DFT results

| Crystal | Symmetry | Case | Theory | Remark | V/N [Å³/atom] | experiment |
|---|---|---|---|---|---|---|
| Ba2MgCdZn2Se6 | C2/m | -0.8% biaxial strain in the (010) plane | r2SCAN | - | 25.7 | - |
| fluorite-type PtSn2 | Fm-3m | - | TM | - | 22.2 | volume = 22.25 Å³/atom (diffraction) |
| Rh₂Mn | No. 12 | - | HSE06 | not the ground state | 14.1 | - |
| InZr₃ | No. 194 | - | r2SCAN | - | 22.5 | InZr3 (Pm-3m): volume = 22.18 Å³/atom (diffraction) |